{"formula": "Ag2CuPS4", "sg": "Fmm2, no. 42", "xc": "DFT-HSE06", "computed band gap [eV]": 2.09}
{"formula": "MnNi3Pd", "sg": "I4mm, no. 107", "xc": "DFT-r2SCAN", "density of states within about 0.2 eV of the Fermi level [states/eV per atom]": 0.670, "spin polarisation near the Fermi level [%]": -59.30, "largest spin moment on one atom [μB]": 3.771}
{"formula": "Ta3NbSn2S12", "sg": "P1, no. 1", "xc": "DFT-r2SCAN", "remark": "doubtful: it includes the strain energy of another functional's geometry", "energy of formation [eV/atom]": -0.81}
{"formula": "ZrPt6Ag", "sg": "Amm2, no. 38", "xc": "TM", "density of states within about 0.4 eV of the Fermi level [states/eV per atom]": 0.786}
{"formula": "La4CoBi2", "sg": "Cmmm, no. 65", "xc": "DFT (LDA)", "remark": "doubtful: it includes the strain energy of another functional's geometry", "energy relative to the I4/mmm structure [meV/atom]": 36.63}
{"formula": "moly disilicide", "sg": "P4/mmm, no. 123", "xc": "WC", "volume [Å³/atom]": 15.7, "expt.": "MoSi2 (I4/mmm): volume = 13.42 Å³/atom (diffraction)"}
{"formula": "GaAl2Sb3", "sg": "P3m1, no. 156", "xc": "WC", "energy of formation [eV/atom]": -0.12}
{"formula": "K2HgGeSe4", "sg": "I-42m, no. 121", "xc": "DFT-HSE06", "lattice constant a [Å]": 8.121, "lattice constant c [Å]": 6.932, "density [g/cm³]": 4.847, "mean distance to the nearest neighbour [Å]": 2.672}
{"formula": "ordered HfS0.5Te1.5", "sg": "C2/m, no. 12", "case": "(100) in-plane biaxial strain of +3%, no out-of-plane cell relaxation", "xc": "r2SCAN+D3(BJ)", "mean distance to the nearest neighbour [Å]": 2.714, "shortest distance from Hf to its first shell of neighbours [Å]": 2.537}
{"formula": "AgCuFe2O4", "sg": "P-6m2", "xc": "SevenNet-l3i5 (machine-learned potential)", "elastic constant C44 [GPa]": 19.40, "Poisson's ratio (Hill average)": 0.365, "longitudinal speed of sound in a polycrystal [km/s]": 5.655, "transverse speed of sound in a polycrystal [km/s]": 2.607, "elastic Debye temperature [K]": 378.2}
{"formula": "sodium aurate", "sg": "Cmcm, no. 63", "case": "ε_[010] = +3%, uniaxial", "xc": "DFT-PBEsol", "lattice constant a [Å]": 3.547, "lattice constant b [Å]": 11.56, "lattice constant c [Å]": 5.855, "density [g/cm³]": 6.970, "mean distance to the nearest neighbour [Å]": 2.113, "shortest distance from Au to its first shell of neighbours [Å]": 2.005}
{"formula": "ordered W0.5Mo0.5S2", "sg": "Cm, no. 8", "xc": "HSE06+D3(BJ)", "computed smallest direct gap [eV]": 2.179, "expt.": "W0.5Mo0.5S2 (alloy, P63/mmc): smallest direct gap = 1.86 eV (300 K, A exciton transition energy, exciton binding not added)"}